Simulation summary

Calculations on TlMnCl3 [Pnma] with r²SCAN+U+rVV10 yield a bulk modulus K of 41 GPa.

With hybrid DFT (HSE06), we obtain for BaThTeO6 [P-6c2] a theoretical smallest direct gap of 4.06 eV.

Calculations on Cd2B2O5 [P-1, no. 2] with DFT (PBE) yield a density of 4.94 g/cc, a ΔE vs. competing phases of -5 meV per atom and an E_coh per atom of 5.14 eV atom⁻¹.

With r²SCAN+rVV10, we obtain for Hf3As4P2S6 [C2/m, no. 12] a formation enthalpy of -1.05 eV atom⁻¹.

Calculations on CdLu2O4 [Fd-3m, no. 227] with hybrid DFT (HSE06) yield a theoretical smallest direct gap of 3.81 eV and a density of 8.47 g/cc.

With hybrid DFT (HSE06), we obtain for Cu3K3As2 [R-3m, no. 166] a theoretical energy band gap of 2.03 eV.

With DFT (r2SCAN), we obtain for W7NbO24 [P1, no. 1] a formation enthalpy of -2.30 eV atom⁻¹.

With DFT (r2SCAN), we obtain for ThScTe2 [P6_3/mmc, no. 194] a density of 7.69 g/cc, a ΔE vs. competing phases of 15 meV per atom, an E_coh per atom of 4.91 eV atom⁻¹ and a D(EF) of 0.99 per eV per atom.

Calculations on PbLi2Na [Fm-3m, no. 225] with DFT (r2SCAN) yield a magnetic moment per atom of 0.00 μB/atom.

Experiment gives CoO2 (Cm) a volume of 10.12 Å³/atom (diffraction). Calculations on CoO2 [Pnnm, no. 58] with r²SCAN+U yield an average volume per atom of 8.3 Å³/atom.

With DFT (PBE), we obtain for Gd3Rb2AsS4 [P6_3/mmc, no. 194] a density of 5.01 g/cc, a ΔE vs. competing phases of 27 meV per atom and an E_coh per atom of 4.56 eV atom⁻¹.

With r²SCAN+U fit to orders, we obtain for V2CrSbO8 [C2/m, no. 12] (transition: Curie) a Weiss constant from a fit to ordered spin states of 127 K, a magnon bandwidth W from a fit to the energies of magnetic configurations of 102 meV and a Dsw (energy-mapping method) of 74 meV Å².

Calculations on Fe4Mn3P [Im-3m, no. 229] with DFT (r2SCAN) yield a theoretical energy band gap of 0.00 eV.

Calculations on VScRbF6 [Imma, no. 74] with r²SCAN+rVV10 yield a maximum local moment m_max of 2.19 μ_B, a magnetization of 0.00 T and an energetic preference for ferromagnetism over the lowest-lying alternative ordering of -3 meV per magnetic atom.

Calculations on Ga4CdSb4S [R3m, no. 160] with hybrid DFT (HSE06) yield a theoretical energy band gap of 0.76 eV.

Measurements on Lu2Ge2O7 (P41212) find a volume of 12.43 Å³/atom (diffraction). With DFT (PBEsol), we obtain for Lu2Ge2O7 [C2/m] an average volume per atom of 13.5 Å³/atom.

With r²SCAN+rVV10, we obtain for BaRh3O6 [C2/m] (remark: the magnetic order is undecided) a magnetic moment per atom of 0.10 μB/atom.

With hybrid DFT (HSE06), we obtain for Ti2Lu2Ba4O11 [R-3m, no. 166] a theoretical smallest direct gap of 5.48 eV and a density of 6.27 g/cc.

Calculations on OsTiLaO6 [P4_2/m, no. 84] (transition: Néel) with r²SCAN fit to orders yield a Weiss constant from a fit to ordered spin states of -1005 K, a magnon bandwidth W from a fit to the energies of magnetic configurations of 137 meV and a magnon velocity from energy mapping of 80.6 km/s.

With r²SCAN+U, we obtain for VNaK2F6 [Fm-3m, no. 225] (remark: the magnetic order is undecided) a maximum local moment m_max of 1.53 μ_B, a magnetization of 0.16 T and an energetic preference for ferromagnetism over the lowest-lying alternative ordering of 0.0 meV per magnetic atom.

Experiment gives Sc2O3 (Ia-3) a band gap of 6.0 eV (approximate). With DFT (PBE), we obtain for Sc2O3 [C2/c] a theoretical energy band gap of 3.90 eV.

Calculations on Mn2NiLiF7 [P-1, no. 2] with r²SCAN+U yield a maximum local moment m_max of 4.22 μ_B, a magnetization of 0.71 T and an energetic preference for ferromagnetism over the lowest-lying alternative ordering of -18 meV per magnetic atom.

Calculations on Cu10Ir5Ru2Ta3 [P4/mmm, no. 123] with DFT (PBE) yield a formation enthalpy of -0.24 eV atom⁻¹.

Calculations on SrB2Se4 [Cccm, no. 66] with DFT (PBE) yield a magnetic moment per atom of 0.00 μB/atom.

Calculations on RaMnO4B [P2_1/m, no. 11] with r²SCAN+U+rVV10 yield a density of 6.11 g/cc and a ΔE vs. competing phases of 50 meV per atom.

Calculations on TaHfYO6 [P-1, no. 2] with hybrid DFT (HSE06) yield a theoretical energy band gap of 4.75 eV.

Calculations on V2SbI [P-6m2] with DFT (r2SCAN) yield a magnetic moment per atom of 0.00 μB/atom.

Calculations on ordered Ba0.25Sr0.75S [Pm-3m, no. 221] with DD-r²SCANH with spin-orbit coupling yield an Eg^dir − Eg (DD-r2SCANH) of 0.00 eV.

Calculations on TiNiS3 [R-3, no. 148] with DFT (r2SCAN) yield a magnetic moment per atom of 0.00 μB/atom.

With r²SCAN+rVV10, we obtain for TcRuI6 [R3, no. 146] a density of 5.99 g/cc, a ΔE vs. competing phases of -9 meV per atom and an E_coh per atom of 2.95 eV atom⁻¹.

With r²SCAN+rVV10, we obtain for Ra2OI2 [Cm, no. 8] an average volume per atom of 37.8 Å³/atom.

With hybrid DFT (HSE06), we obtain for PbZrF6 [P-6] a formation enthalpy of -3.30 eV atom⁻¹.